Computed values

[DFT-PBE] trigonal Ga7P8Y (space group P3m1): mh* (harmonic average over directions) = 0.309 m0
[DFT-PBEsol] tetragonal Ag2BN2Na (space group I4/mmm): density of electronic states g(E) within roughly 0.2 eV on either side of the Fermi level = 0.181 states/eV per atom
[DFT-PBEsol] orthorhombic perovskite NaO3Sb: ρ_calc = 5.577 g/cc, average nearest-neighbor distance = 2.052 angstrom, a-axis length = 5.487 angstrom, cell length b = 7.719 angstrom, unit-cell edge length c = 5.420 angstrom, average distance from the Sb site to its 6 nearest neighbors = 1.996 angstrom [experiment: a = 5.438, b = 7.662, c = 5.382 Å (diffraction, on the paper's own axes); NaO3Sb (R-3): density 4.8 g/cm³ (powder, commercial grade, about 95% pure)]
[DFT-PBE] trigonal CHf5N5Nb (space group P3m1), at 4 GPa: volume change = -1.450 %
[DFT (r2SCAN)] LaPd2Ge3 (space group P6/mmm): volume per atom = 19.0 Å³/atom
[DFT-PBEsol] monoclinic CrNaO2 (space group C2/m), +3% biaxial strain in the (001) plane: electron effective mass = 1.45 m0
[LDA+U] trigonal H2NiO2 (space group P-3m1): volume per atom = 7.1 Å³/atom [experiment: volume 7.80 Å³/atom (293 K, diffraction)]
[LAK] ordered GeS0.5Se0.5, atomically thin sheet (remark: doubtful): electron affinity χ = 2.87 eV
[DFT-PBEsol] TaNb7P8 (space group P2/m): volume per atom = 15.9 Å³/atom
[DFT-PBEsol] cubic Fe2S4Zn (space group Fd-3m): ρ_calc = 4.692 g/cc, average nearest-neighbor distance = 2.261 angstrom, a-axis length = 9.526 angstrom, average distance from the Fe site to its 6 nearest neighbors = 2.255 angstrom
[DFT (LDA)] tetragonal Ge3Si2Sn (space group I-4m2), +2% biaxial strain in the (001) plane: total energy per atom referenced to zero strain = 7.407 meV atom⁻¹, half-trace of the in-plane stress tensor (compression negative) = 2.548 GPa
[MACE-MPA-0 (machine-learned potential)] tetragonal Ge2LaO8Ta (space group I-4m2) (remark: without LO-TO splitting): highest phonon wavenumber at q = 0 (without LO–TO splitting) = 836 cm-1
[DFT (r2SCAN)] tetragonal AsGa3P2 (space group I-4m2): calculated direct band gap = 1.749 eV
[r2SCAN+rVV10] rhombohedral ordered Ge0.5Si2.5N4 (space group R-3m), at 3 GPa: calculated direct band gap = 2.942 eV
[DFT-PBE] orthorhombic B2FeNi (space group Pmn21), +1.5% uniaxial strain along [100], other dimensions held: average nearest-neighbor distance = 1.976 angstrom, shortest Ni nearest-neighbour distance = 2.136 angstrom, d_max from Ni to its first coordination shell = 2.217 angstrom
[DFT-PBEsol] β-GaHO2, +2% biaxial strain in the (001) plane: total energy per atom referenced to zero strain = 6.339 meV atom⁻¹, half-trace of the in-plane stress tensor (compression negative) = 6.177 GPa
[AM05] orthorhombic Mo3S6Se2Ta (space group Imm2), +2% uniaxial strain along [100], other dimensions held (remark: doubtful): density of electronic states g(E) within roughly 0.4 eV on either side of the Fermi level = 0.231 states/eV per atom
[DFT (LDA)] monoclinic ordered Hf0.25Zr0.75Si (space group Pm): formation energy from the elements = -1.01 eV per atom
[HSE06@PBE] cubic Au3Sb4Y3 (space group I-43d): calculated direct band gap = 1.123 eV
[PET-MAD-S 1.6 (machine-learned potential)] GaS2Tl, atomically thin sheet, +1% biaxial strain in its plane (remark: without LO-TO splitting): highest phonon wavenumber at q = 0 (without LO–TO splitting) = 309 cm-1
[DFT (LDA)] orthorhombic TaW2 (space group Fmmm), on the lattice of W2Mo: calculated bandgap = 0.00 eV
[rVV10] GeSb2Se2Te2, atomically thin sheet, -0.75% uniaxial strain along a shortest lattice vector: total energy per atom referenced to zero strain = 0.308 meV atom⁻¹, uniaxial stress as force per unit width (positive for tension) = -0.595 N/m
[DFT-PBEsol] AlNbO4 (space group P21/c): mh* (harmonic average over directions) = 1.571 m0
[DFT-PBE] hexagonal F3NiRb (space group P63/mmc): ρ_calc = 3.990 g/cc, average nearest-neighbor distance = 2.235 angstrom, a-axis length = 6.064 angstrom, unit-cell edge length c = 5.258 angstrom, average distance from the F site to its 2 nearest neighbors = 2.034 angstrom [experiment: F3NiRb (6H, P63/mmc): density 4.742 g/cm³ (single crystal, X-ray density, X-ray diffraction)]